Formula  Symmetry  System  Method  Remark  Result  expt.
rhombohedral ordered Hg$_{0.4}$Mg$_{0.6}$S$_{0.8}$Se$_{0.2}$  R3m  -  r2SCAN  -  D$_{calc}$ 4.584 g/cm^3; average nearest-neighbor distance 2.487 Å; lattice parameter a 4.122 Å; cell length c 50.31 Å; avg. NN distance at the Hg site (4 neighbors) 2.568 Å  -
trigonal ordered W$_{0.5}$Mo$_{0.5}$S$_{0.5}$SeTe$_{0.5}$  P3m1  -1% biaxial strain in the (0001) plane  HSE06+D3(BJ)  -  theoretical electronic band gap 0.0 eV  -
orthorhombic Sc$_2$CoNiZn$_2$  Pmna  -  r2SCAN  -  mean atomic volume 15 A^3/atom  -
tetragonal barium molybdate (BaMoO$_4$)  I4$_1$/amd  -  HSE06  -  mean atomic volume 19 A^3/atom  BaMoO4 (I41/a): volume = 16.67 Å³/atom (298 K, diffraction)
rhombohedral Y$_4$SeO$_2$  R$\bar{3}$m  -  r2SCAN+SOC  -  theoretical electronic band gap 0.0 eV  -
trigonal Ca$_2$PdAu$_3$In$_2$  P3m1  -1% biaxial strain in the (0001) plane  r2SCAN  -  relative change in the (0001) interplanar spacing 0.962 %  -
orthorhombic Ta$_3$Co  Cmcm  on the lattice of Ta3Rh  GAM  -  theoretical electronic band gap 0.0 eV  -
tetragonal CaOsFeP$_2$  I$\bar{4}$m2  -  MACE-MPA-0 (machine-learned potential)  -  B$_0$ 87 GPa  -
tetragonal MnCo$_5$Ga$_2$  I4/mmm  -1% biaxial strain in the (110) plane  r2SCAN  -  magnetic moment per atom 1.3 μB per atom  -
orthorhombic ordered Mg$_{0.25}$Cd$_{0.75}$S$_{0.75}$Se$_{0.25}$  Fmmm  -  r2SCAN  -  formation enthalpy -0.9 eV per atom  -
trigonal Ca$_3$Au$_2$Zn$_2$Sb$_4$  P$\bar{3}$m1  +2.4% biaxial strain in the (0001) plane, other dimensions held  PBEsol  -  density of states within about 0.4 eV of the Fermi energy 0.140 states/eV per atom; E$_{strained}$ − E$_{unstrained}$ 13.49 meV atom⁻¹; average in-plane normal stress (+ tensile, − compressive) 3.595 GPa  -
Sc3Ag3Te2Se4  C2/m  +3.38% shear strain between [001] and [010]  BLYP  -  theoretical E$_g$ (direct) 1.024 eV  -
monoclinic ordered Hf$_{0.8}$Zr$_{0.2}$S$_{0.2}$Se$_{1.8}$  Cm  -  optB88-vdW  -  theoretical electronic band gap 0.5 eV  -
Ba4As2S  Fd-3m  -  PBE0  -  theoretical electronic band gap 2.2 eV  -
trigonal Ga$_3$Al$_3$P$_4$Sb$_2$  P3m1  -  r2SCAN  -  mean atomic volume 23 A^3/atom  -
tetragonal ordered CdS$_{0.375}$Se$_{0.5}$Te$_{0.125}$  P4/mmm  -  LDA  -  density of states within about 0.4 eV of the Fermi energy 0.228 states/eV per atom  -
monoclinic SnIBr$_2$  C2/m  -  rev-vdW-DF2  -  formation enthalpy -0.8 eV per atom  -
CrB2  R-3m  +1.2% biaxial strain in the (10-10) plane  r2SCAN  -  lattice parameter a 2.905 Å; cell length c 19.34 Å; D$_{calc}$ 5.146 g/cm^3; average nearest-neighbor distance 1.860 Å; shortest Cr nearest-neighbour distance 2.106 Å; maximum distance from Cr to its first-shell neighbors 2.240 Å  unstrained CrB2 (P6/mmm): density = 5.2 g/cm³ (ceramic, bulk density)
tetragonal TiNbN  P4/nmm  -  PET-OMat-S (machine-learned potential)  -  formation enthalpy -1.1 eV per atom  -
monoclinic HgSiSe  P2$_1$/m  -  PET-OMat-S (machine-learned potential)  doubtful: it relaxed to a cell whose proportions differ from the given one's by over 8%  B$_0$ 13 GPa  -
tetragonal Ni$_{12}$AlP$_3$  P4/mmm  -  HSEsol  -  density of states within about 0.4 eV of the Fermi energy 0.377 states/eV per atom  -
trigonal ordered ZrSe$_{1.2}$Te$_{0.8}$  P$\bar{3}$m1  -  r2SCAN+rVV10  -  D$_{calc}$ 5.758 g/cm^3; average nearest-neighbor distance 2.762 Å; lattice parameter a 3.858 Å; cell length c 32.22 Å; avg. NN distance at the Zr site (6 neighbors) 2.777 Å  -
tetragonal molybdenum trisulfide (MoS$_3$)  P$\bar{4}$2$_1$m  -  WC  -  mean atomic volume 25 A^3/atom  -
1T-platinum diselenide  -  +1.12% shear strain between [1-100] and [11-20]  PBEsol  -  density of states within about 0.2 eV of the Fermi energy 0.233 states/eV per atom; average band velocity magnitude at E$_F$ 3.712 10⁵ m/s  -